{"formula": "V4MoC4", "sg": "I4/m", "xc": "LDA", "remark": "doubtful: it includes the strain energy of another functional's geometry", "formation energy [eV per atom]": -0.5}
{"formula": "Ga2AlP2As", "sg": "I-4m2", "case": "at 3 GPa", "xc": "HSE06", "calculated smallest valence-to-conduction band gap at the same k-point [eV]": 2.336}
{"formula": "TiSn3C4", "sg": "No. 160", "xc": "PET-OMat-S (machine-learned potential)", "mean atomic volume [Å^3/atom]": 16}
{"formula": "potassium tantalum oxide", "sg": "No. 221", "xc": "DD-r2SCANH", "calculated smallest valence-to-conduction band gap at the same k-point [eV]": 4.860, "experimental value": "smallest direct gap = 4.15 eV (295 K, spectroscopic ellipsometry)"}
{"formula": "MgB2GeO6", "sg": "No. 148", "xc": "PBEsol", "lowest zone-centre optic mode frequency (negative when imaginary) [cm-1]": 260.2, "average ε∞": 3.373, "directionally averaged lattice thermal conductivity κL at 300 K [W/(m K)]": 16.93, "in-plane (⊥ c) lattice thermal conductivity at 300 K [W/(m K)]": 19.50, "lattice thermal conductivity κL along c at 300 K [W/(m K)]": 11.80, "direction-averaged lattice contribution to the thermal conductivity at 300 K with every element isotopically pure [W/(m K)]": 17.66}
{"formula": "ordered In0.25Al0.75P", "sg": "No. 139", "xc": "r²SCAN", "electronic density of states near the Fermi level (within about 0.2 eV) [states/eV per atom]": 0.402}
{"formula": "SrAl3Si", "sg": "I4mm", "xc": "LAK", "mean atomic volume [Å^3/atom]": 21}
{"formula": "Cu2ZnSnSe2S2", "sg": "No. 113", "case": "periodic 2/2 multilayer", "xc": "PBEsol", "mean atomic volume [Å^3/atom]": 21}
{"formula": "NbMoN", "sg": "No. 129", "case": "+2% isotropic strain within the (001) plane", "xc": "LDA", "electronic density of states near the Fermi level (within about 0.2 eV) [states/eV per atom]": 0.349, "energy relative to the unstrained structure [meV atom⁻¹]": 19.83, "mean in-plane normal stress in the tension-positive convention [GPa]": 12.64}
{"formula": "Co2HfSi2", "sg": "No. 139", "case": "-1% isotropic strain within the (110) plane", "xc": "PBEsol", "mean atomic volume [Å^3/atom]": 13}
{"formula": "PtCdAg2", "sg": "No. 99", "xc": "PBEsol", "remark": "without LO-TO splitting", "highest optical phonon frequency at Γ [cm-1]": 179}
{"formula": "SnCd3SeTe3", "sg": "No. 160", "xc": "vdW-DF3-opt2", "electronic density of states near the Fermi level (within about 0.2 eV) [states/eV per atom]": 0.163}
{"formula": "SrCa2Ga3", "sg": "No. 123", "xc": "MS-B86bl", "calculated electronic band gap [eV]": 0.0}
{"formula": "scheelite scandium vanadate", "case": "+1.5% isotropic strain within the (001) plane", "xc": "GW (G₀W₀@r2SCAN)", "calculated smallest valence-to-conduction band gap at the same k-point [eV]": 4.040, "experimental value": "unstrained ScVO4 (I41/amd): optical gap = 3.49 eV (77 K, lowest band of the luminescence excitation spectrum)"}
{"formula": "LaGe2TaO8", "sg": "I-4m2", "xc": "r²SCAN", "remark": "doubtful: two programs disagree under PBEsol", "lattice thermal conductivity κL along c at 300 K [W/(m K)]": 4.030}
{"formula": "Li4HgN2", "sg": "No. 166", "xc": "r²SCAN", "formation energy [eV per atom]": -0.4}